DFT results

Mg3Zn2O5 (C2/m) was studied in SevenNet-l3i5 (machine-learned potential), where its formation energy from the elements equals -2.15 eV per atom.

IrPtGeSi (Pmc2₁) was studied in PBE, where its density of states within about 0.2 eV of the Fermi energy equals 0.147 states/eV per atom.

Sr₃P₄ (Fdd2) was studied in PBE0@PBE, where its calculated Eg^dir equals 2.351 eV.

Carbon replacing nitrogen (next to 6 Y) in Y₃AlN₄ (R3̄m) (on 1 of 16 sublattice sites) was studied in PBE (remark: doubtful: the moment doesn't fit the electron count, so bands are partly filled on this k-mesh), where its total spin moment per cell equals 0.717 μ_B and its largest local magnetic moment (spin contribution) equals 0.294 μ_B.

Within PBE, Na₂TaNbO₆(112̄0) (R3̄) (5.5 Å thick) is found to have a surface energy per unit area of 0.69 J/m2.

stibiocolumbite (SbNbO₄) was studied in HSE06@PBE, where its calculated widest gap in the density of states around EF equals 4.072 eV and its calculated gap between the highest occupied and lowest unoccupied levels equals 4.072 eV. When it is measured, the band gap is 3.1 eV (powder, diffuse reflectance).

Within r²SCAN+D4, a neutral Sb vacancy in BiSbTe3 (R3m) (35-atom cell, from the pure elements) (remark: doubtful: it includes the strain energy of another functional's geometry) is found to have a ΔEf of 1.49 eV.

Within optB88-vdW, a two-dimensional crystal of tungsten diselenide is found to have a valence band maximum below the vacuum level of 5.20 eV.

Gallium replacing carbon in Cs₂PdC₂ (P3̄m1) (on 1 of 12 sublattice sites) was studied in PBEsol (remark: doubtful), where its calculated gap between the highest occupied and lowest unoccupied levels equals 0.047 eV.

rock-salt ScAs (Fm-3m) was studied in PBEsol, where its lattice parameter a equals 5.411 angstrom. In experiments on it, a = 5.49 Å (rock-salt).

Within PBE, a neutral Cr vacancy in CrMnO4 (Cmmm) (24-atom cell) is found to have a density of states within about 0.4 eV of the Fermi energy of 0.403 states/eV per atom, a spin polarisation near the Fermi level of -25.00 %, a total spin moment per cell of 8.36 μ_B and a largest local magnetic moment (spin contribution) of 2.368 μ_B.

Within PBEsol, a neutral Zn interstitial in MgCdZn2O4 (P1) (32-atom cell) is found to have a calculated widest gap in the density of states around EF of 0.691 eV and a calculated gap between the highest occupied and lowest unoccupied levels of 0.691 eV.